[r2SCAN+D3(BJ)] Mo₃ReS₆Te₂ (Imm2), (010)-plane biaxial strain: -0.75%: volume = 19 Å^3/atom
[MS-PBEl] NbRu2Al3 (P4/mmm): volume = 14 Å^3/atom
[r2SCAN+rVV10] Pt₃S₈Sn (C2/m), (100)-plane biaxial strain: +1.2%: calculated band gap = 0.8 eV
[HSE] B6NP5 (Pmm2), -3% biaxial strain in the (001) plane: unit-cell edge length a = 3.011 Å, cell parameter along the b axis = 9.041 Å, lattice parameter c = 4.426 Å, crystallographic density D_x = 3.221 g cm⁻³, mean nearest-neighbour distance = 1.800 Å, smallest first-neighbour distance of boron = 1.585 Å
[MEAM (force field)] Pt₃V (Pmmn): volume = 15 Å^3/atom [measured: Pt3V (Pm-3m): volume 14.49 Å³/atom (diffraction)]
[WC] AuCs₅O₂Se (P4/mmm) (remark: doubtful: it includes the strain energy of another functional's geometry): E_f = -1.0 eV per atom
[MACE-MPA-0 (machine-learned potential)] LiAlO2 (I-42d), I-4 order: volume = 11 Å^3/atom [measured: LiAlO2 (P41212): volume 10.43 Å³/atom (345 K, diffraction)]
[PET-OMat-S (machine-learned potential)] FeHf₂Ir₃ (Cmmm): E_f = -0.7 eV per atom
[GGA-PBEsol] D019 Ir₃W, (112̄0)-plane biaxial strain: +0.8%: density of electronic states g(E) within roughly 0.2 eV on either side of the Fermi level = 0.534 states/eV per atom, energy difference ΔE with respect to the unstrained lattice = 4.487 meV atom⁻¹, ⟨σ_∥⟩ (tension positive) = 6.207 GPa
[DD-RSH-CAM] C₇H₁₆F₃NO₃S (P1̄), external pressure of 2 GPa: calculated smallest direct gap = 11.62 eV
[GGA-PBEsol] Pd5Cu (P4/mmm): volume = 14 Å^3/atom
[HSE] KNaCdSnS4 (I-4), +2.25% shear strain between [100] and [001]: calculated smallest direct gap = 3.101 eV, orientationally averaged effective hole mass (harmonic average) = 0.974 m₀, energy difference ΔE with respect to the unstrained lattice = -0.163 meV atom⁻¹, shearing stress (τ) = 0.327 GPa
[OFR2] Pt4AgPdPb2 (C2/m), on the lattice of Pt4AgPdGe2: density of electronic states g(E) within roughly 0.2 eV on either side of the Fermi level = 0.326 states/eV per atom
[GGA-PBEsol] MnPt₉Sc₂ (I4/mmm) (remark: not the ground state): density of electronic states g(E) within roughly 0.4 eV on either side of the Fermi level = 0.756 states/eV per atom, spin polarisation of the electronic states near the Fermi level = 22.77 %, highest spin moment of any atom = 3.805 μB
[EAM (force field)] CuPd₂Pt₃ (P3̄m1): C44 = 52.89 GPa, Poisson's ratio (Hill) = 0.382, longitudinal sound velocity v_l (polycrystalline) = 4.383 km/s, speed of sound (shear waves, polycrystal) = 1.917 km/s, Debye characteristic temperature from elastic data = 266.4 K
[revPBE0] Cu2HgZrS2Te2 (C2), -2.25% uniaxial strain along [001], other dimensions held: calculated smallest direct gap = 1.851 eV
[mBJ] CuAu-ordered In₀.₅Ga₀.₅P (P4̄m2), (001)-plane biaxial strain: -1.2%: calculated smallest direct gap = 2.048 eV [measured: unstrained In0.5Ga0.5P (alloy, F-43m): band gap 1.9 eV (295 K)]
[HSE06+D3] C₇H₄Cl₂O (P2₁), (001)-plane biaxial strain: -1.5%: calculated band gap = 3.8 eV
[SevenNet-l3i5 (machine-learned potential)] CoLaNi₄ (Cmmm): volume = 14 Å^3/atom
[B1WC] Al₆As₆GaN (Cm), [100] axis strained uniaxially by +2.4%: calculated smallest direct gap = 1.064 eV
[LDA] BeGe₂HgN₄ (C222): calculated band gap = 0.0 eV
[r²SCAN] SZn (P3m1), (101̄0)-plane biaxial strain: +1%: average electron effective mass = 0.19 m₀ [measured: unstrained SZn (phase not stated): electron mass 0.28 m_e (300 K)]
[GGA-PBEsol] ordered Ga₀.₅Al₀.₅P (P3m1) (remark: without LO-TO splitting): highest optical phonon frequency at Γ = 444 cm^-1
[optB88-vdW] 1T-NbTe₂, [112̄0] axis strained uniaxially by -2.4%: volume = 28 Å^3/atom [measured: unstrained NbTe2 (C2/m): volume 26.20 Å³/atom (diffraction)]
[MACE-MPA-0 (machine-learned potential)] 87R-CSi (R3m): volume = 11 Å^3/atom [measured: volume 10.35 Å³/atom (diffraction)]
[rVV10] C38H52N2O2 (P-1): average electron effective mass = 1.98 m₀
[r²SCAN] CrHf₂N₄Ti (Imma): calculated band gap = 0.0 eV
[HSE] CSi₄ (I4₁/amd): volume = 16 Å^3/atom
[HSE] Cd₃Hg₂S₃Te₂ (I4̄m2): unit-cell edge length a = 4.375 Å, lattice parameter c = 30.65 Å, crystallographic density D_x = 6.170 g cm⁻³, mean nearest-neighbour distance = 2.633 Å, smallest first-neighbour distance of tellurium = 2.797 Å, maximum first-shell bond length around tellurium = 2.801 Å
[r2SCAN+D3(BJ)] N (C2/m), at 2 GPa (remark: doubtful): orientationally averaged effective hole mass (harmonic average) = 3.646 m₀
[GGA-PBEsol] AlMnNb₆ (Pm3̄): volume = 16 Å^3/atom
[r²SCAN] CuF₆Zr (P3̄): crystallographic density D_x = 3.966 g cm⁻³, mean nearest-neighbour distance = 1.974 Å, unit-cell edge length a = 5.365 Å, lattice parameter c = 13.54 Å